Calculated properties

1. Sc₆AsPS₄ (Pmmm), 1 + 1 superlattice: DFT-r2SCAN average distance from P to its 6 nearest neighbors 2.607 Å
2. RbTlF₂ (Amm2), 3 + 3 superlattice: rev-vdW-DF2 heat of formation -2.23 eV per atom
3. BaAg₂Pd (Cmcm): DFT-PBEsol average volume per atom 23.8 Å^3/atom
4. PtAuNiGa (P4/mmm), 2 + 2 superlattice: DFT-HSE06 (remark: doubtful: it includes the strain energy of another functional's geometry) heat of formation -0.30 eV per atom
5. TaRh₂Ni (Amm2): DFT-HSE06 (remark: doubtful: the average over energy may be far from the value at the Fermi level itself, and can even change the other way) DOS within ~0.4 eV of EF 0.541 states/eV per atom
6. Zr₄Co₃Ga (P4/mmm): SOGGA11 net magnetization 0.20 μB per atom
7. ordered Mg₀.₅Zn₀.₂₅Cd₀.₂₅S₀.₂₅Se₀.₇₅ (Cm), 2 + 2 superlattice: DFT-r2SCAN direction-averaged hole mass mh (harmonic mean) 0.482 mₑ
8. Ta₂Rh₂Cu₂Ni₃Pt₃ (R3m), 1 + 1 superlattice: DFT-PBEsol heat of formation -0.16 eV per atom
9. MnZnMo₂O₈ (P1̄), 2 + 2 superlattice: DFT-r2SCAN (remark: doubtful) direction-averaged hole mass mh (harmonic mean) 1.560 mₑ
10. LiTaFeSn (F-43m): DFT (LDA) electron band mass 0.48 mₑ
11. Ta₂CSeTe, 2D form: OFR2 (remark: doubtful) work function 4.95 eV
12. Rb₂Pt₃Se₄ (Fmmm): DFT-PBEsol electron band mass 0.64 mₑ
13. SmCoSi (P4/nmm): MACE-MPA-0 (machine-learned potential) average volume per atom 18.6 Å^3/atom
14. ordered CaCd₀.₅Zn₀.₅Se₂ (Pmm2): DFT-r2SCAN electron band mass 0.22 mₑ
15. CoNiPt2 (Pmmm), 3 + 3 superlattice: DFT-r2SCAN DOS within ~0.4 eV of EF 0.953 states/eV per atom, spin polarization around the Fermi energy -59.21 %, largest single-site spin moment (m_max) 2.132 μB
16. CoCu2 (Cmcm): EAM (force field) average volume per atom 11.7 Å^3/atom
17. LaCuZn2Si (Imm2): DFT-PBEsol DOS within ~0.4 eV of EF 0.393 states/eV per atom
18. ordered Ba₀.₂₅Sr₀.₇₅InAs₀.₅P₀.₅ (I4mm), 1 + 1 superlattice: PBEsol+D3(BJ) DOS within ~0.4 eV of EF 0.315 states/eV per atom
19. Zr8Co2IrPt (P422), 1 + 1 superlattice: PBEsol+DMFT maximum long-time d-shell magnetic moment in the paramagnetic phase 0.244 μB, largest unscreened (instantaneous) d-shell local moment 1.457 μB, m*/m_band 1.082
20. NbVC2 (P4/mmm), 1 + 1 superlattice: DFT-r2SCAN heat of formation -0.56 eV per atom
21. LaNbVSi₂C (P4/mmm), 1 + 1 superlattice: DFT-r2SCAN heat of formation -0.66 eV per atom
22. MoMnCoGa (F4̄3m): vdW-DF-cx DOS within ~0.4 eV of EF 0.903 states/eV per atom, spin polarization around the Fermi energy 30.86 %, largest single-site spin moment (m_max) 0.677 μB
23. fluorite-type copper dialuminide: DFT (LDA) DOS within ~0.4 eV of EF 0.276 states/eV per atom
24. InGaP2 (P3m1), 1 + 1 superlattice: B3LYP calculated energy band gap 1.73 eV [experimental value: InGaP2 (alloy, F-43m): band gap = 1.9 eV (295 K)]